First-principles data

At the DFT (r2SCAN) level, aluminium nitride (AlN) (space group No. 216) (remark: without LO-TO splitting) shows a highest zone-center phonon frequency of 671 cm⁻¹. Experiment gives AlN (F-43m) a highest zone-centre phonon of 646 cm⁻¹ (film, infrared spectroscopic ellipsometry).
At the MACE-MPA-0 (machine-learned potential) level, MnFeC₂O₆ (space group No. 148) (remark: without LO-TO splitting) shows a highest zone-center phonon frequency of 1314 cm⁻¹.